Simulation summary

We ran linear response in r2SCAN on hexagonal ZrP and found that its electron-phonon coupling constant λ is 0.25.
When Sc5S7 [C2/m] is calculated with r2SCAN, the ⟨ε2^inter⟩ (λ = 800–2500 nm) is 4.4, the mean absorption cross section per unit volume of a small sphere in water at wavelengths from 700 to 1350 nm is 6.6 μm² per μm³ and the mean absorption cross section per unit volume of a small sphere in water at wavelengths from 400 to 700 nm is 2.2 μm² per μm³.
We ran r2SCAN+rVV10 on RbMg4P3 [R-3m] and found that its volumetric mass density is 2.40 g/cc, its E_hull (compound itself excluded from the hull) is 35 meV atom⁻¹ and its cohesive energy (E_coh) is 3.12 eV/atom.
When I-Cu2WS4 is calculated with r2SCAN+D4, the average volume per atom is 21.2 Å^3/atom.
We ran r2SCAN+rVV10 on Ga2BiAs [I-42d] and found that its phonon mean free path at which the normalized cumulative κL reaches 0.5 (BTE with r2SCAN, T = 300 K) is 307.6 nm and its four-phonon scattering rate of heat-carrying phonons normalized to their total rate at 300 K (Boltzmann equation, r2SCAN functional) is 10.1 %.
We ran r2SCAN on Ga7AlSb8 [F-43m] and found that its bulk modulus is 54 GPa.
We ran r2SCANh, of the electrons alone, at long wavelengths on Ca4Al6O12Te [I-43m] and found that its Δn is 0.000 and its refractive index is 1.676.
We ran PBEsol+DMFT at 600 K with no U on the anions, paramagnetic, from the conductivity under 0.5 eV on CaLa2CoO6 [R-3] (remark: as a metal, which may be false) and found that its DMFT plasma frequency from the optical conductivity below 0.5 eV is 0.42 eV.
We ran r2SCAN with the gap of HSE06, with independent particles on Sr2Cu3O4Cl2 [I4/mmm] and found that its k (film, λ = 193 nm) is 0.14 and its n_film(193 nm) is 1.82.
When MgHgSn2P4 [I-4] is calculated with r2SCAN+rVV10, the net magnetic moment μ is 0.00 μB/atom.
We ran r2SCAN on Au5Si2 [Cmcm] and found that its enthalpy of formation is 0.14 eV/atom.
When the (150) surface of ZrTi2C [Cmmm] is calculated with r2SCAN, the surface energy per unit area is 2.02 J m-2.
When Ni3Mo2O8(TeO3) [C2/m] is calculated with r2SCAN, the enthalpy of formation is -1.64 eV/atom.
When Mg2GaPN4 [Pmn21] (temperature: 300) is calculated with HSE06, the lattice thermal conductivity along the most conductive direction at 300 K from the Boltzmann transport equation with HSE06 is 51.74 W/mK, the directionally averaged lattice thermal conductivity κL of the isotopically pure crystal at 300 K from the HSE06 phonon BTE is 46.07 W/mK, the HSE06-BTE ratio of four-phonon to total scattering for heat-conducting modes at T = 300 K is 1.8 %, the mean free path above which phonons carry half of the heat at 300 K (Boltzmann transport, HSE06) is 225.3 nm, the κL along a at 300 K (HSE06, BTE) is 48.23 W/mK and the lattice thermal conductivity along the b axis at 300 K from the Boltzmann transport equation with HSE06 is 33.76 W/mK.
In the lab, HgSe (F-43m) shows a bulk modulus of 50 GPa. We ran r2SCAN on wurtzite HgSe and found that its bulk modulus is 50 GPa.
When a (211)-oriented surface of Y2Cu2In [P4/mbm] is calculated with r2SCAN, the surface energy per unit area is 1.22 J m-2.
When the (111) surface of Sc4NiAu3 [P4/mmm] (no spin) is calculated with r2SCAN, the surface energy per unit area is 1.30 J m-2.
When Ba2InSbO6 [Fm-3m] is calculated with r2SCAN+rVV10, the shear modulus of elasticity is 93 GPa and the elastic modulus (E) is 233 GPa.
We ran strained cells' stresses (r2SCAN) on KH [Fm-3m] and found that its AMSET input longitudinal modulus is 29 GPa.
When Ge2Te3 [P-1] is calculated with HSE06, the calculated bandgap is 1.18 eV.
We ran strained cells' stresses (r2SCAN) on Cu2BeSnS4 [I-42m] and found that its AMSET input longitudinal modulus is 132 GPa.
When HgCd2Te3 [Cmc2_1] is calculated with HSE06, the calculated min. direct gap is 1.06 eV.
When Mg2GaSbO6 [R3] is calculated with an optimally tuned hybrid (PBE-based, with a spin-orbit correction), the offset of the lowest direct gap above the band gap, calculated with the optimally tuned hybrid is 0.14 eV.
When EuTb2S4 [I-42d] is calculated with r2SCAN, the bulk modulus is 72 GPa.
We ran HSE06 on Ag4Hg3Sn2Se9 [P1] and found that its smallest HSE06 direct gap between the first and second conduction bands near the band edge (up to 5 eV) is 0.99 eV.
We ran r2SCAN on a (001)-oriented surface of Cd3Ga2Te6 [C2] and found that its surface energy per unit area is 0.31 J m-2.
We ran HSE06 on PbDy2Te4 [P2/m] (remark: without LO-TO splitting) and found that its top zone-centre optical mode is 146 cm⁻¹.
When Mg5SeS4 [R-3m] is calculated with r2SCAN, the volumetric mass density is 3.01 g/cc, the E_hull (compound itself excluded from the hull) is 11 meV atom⁻¹ and the cohesive energy (E_coh) is 3.92 eV/atom.
When KTa2Te4 [C2/m] (wavelength: 1550, thickness: 10) is calculated with r2SCAN, the b* (yellowness/blueness) is -2, the chroma in the L*a*b* color space is 2, the solar-weighted absorptance of a planar surface is 66 %, the daylight transmittance at a film thickness of 10 nm is 54 %, the width of the hyperbolic energy window is 0.00 eV and the variation of reflectance R with polarisation at 1550 nm is 49 points.
We ran linear response in r2SCAN on Ni3As2 [Ibam] and found that its electron-phonon coupling constant λ is 0.38.
When the (10-1) surface of Hf6N5 [C2/m] is calculated with r2SCAN, the surface energy per unit area is 1.67 J m-2.
We ran r2SCAN on a (102)-oriented surface of HfCuGeAs [P4/nmm] and found that its surface energy per unit area is 1.23 J m-2.